Simulation summary

crystal  space group  case  functional  result  observed
1T-HfS2  P-3m1, no. 164  ε_[1-100] = +1%, uniaxial  r2SCAN+D3(BJ)-ATM  lowest optical phonon frequency at Γ (imaginary shown as negative) 153.9 cm⁻¹; mean high-frequency relative permittivity 7.325; zero-frequency electronic refractive index (directional average) 2.707  unstrained HfS2 (P-3m1): electronic permittivity 6.3 (in the basal plane, FTIR micro-reflectance), refractive index 2.49
W2GeSi3  Cmmm, no. 65  ε_[100] = -2%, uniaxial  SevenNet-0 (machine-learned potential)  lowest optical phonon frequency at Γ (imaginary shown as negative) 69.37 cm⁻¹  -
TaS2  -  sheet, +4% biaxial strain in its plane  DFT-r2SCAN  lowest optical phonon frequency at Γ (imaginary shown as negative) 199.2 cm⁻¹  -
PbSi5Ge6  C2, no. 5  -  GFN1-xTB (tight binding)  lowest optical phonon frequency at Γ (imaginary shown as negative) 47.00 cm⁻¹  -
Sr3SiS  P3m1, no. 156  -  MACE-MPA-0 (machine-learned potential)  lowest optical phonon frequency at Γ (imaginary shown as negative) 42.66 cm⁻¹  -
fluorite-type CoSi2  Fm-3m  -2.25% biaxial strain in the (110) plane  GFN1-xTB (tight binding)  lowest optical phonon frequency at Γ (imaginary shown as negative) 304.3 cm⁻¹  -
TaNbC2  R-3m  -  DFT-PBEsol  lowest optical phonon frequency at Γ (imaginary shown as negative) 106.8 cm⁻¹  -
ZnGeN2  R3m, no. 160  -  DFT (LDA)  lowest optical phonon frequency at Γ (imaginary shown as negative) 123.4 cm⁻¹  -
InAlO2  R-3m  -  SevenNet-l3i5 (machine-learned potential)  lowest optical phonon frequency at Γ (imaginary shown as negative) -70.57 cm⁻¹  -
zinc-blende SiC  -  ε = +3% along [110], all other strain components zero  GFN1-xTB (tight binding)  lowest optical phonon frequency at Γ (imaginary shown as negative) 636.0 cm⁻¹  -
wurtzite GaAs  P63mc, no. 186  +1.5% biaxial strain parallel to (0001)  GFN1-xTB (tight binding)  lowest optical phonon frequency at Γ (imaginary shown as negative) 48.02 cm⁻¹  -
Al4Se3S  P3m1, no. 156  -  PBE+D3(BJ)  lowest optical phonon frequency at Γ (imaginary shown as negative) 22.18 cm⁻¹; mean high-frequency relative permittivity 6.537  -
B2AsSb  P-4m2  +2% biaxial strain in the (001) plane, other dimensions held  MACE-MPA-0+D3(BJ) (machine-learned potential)  lowest optical phonon frequency at Γ (imaginary shown as negative) 126.3 cm⁻¹  -
Hf2CSn MAX phase  P63/mmc, no. 194  -  DFT-r2SCAN  lowest optical phonon frequency at Γ (imaginary shown as negative) 53.45 cm⁻¹  -
WRe  Cmmm, no. 65  +2% biaxial strain parallel to (100)  EAM (force field)  lowest optical phonon frequency at Γ (imaginary shown as negative) 87.48 cm⁻¹  -
ScInN2  P4/mmm  +0.75% uniaxial strain along [001]  DFT-PBEsol  lowest optical phonon frequency at Γ (imaginary shown as negative) 150.7 cm⁻¹  -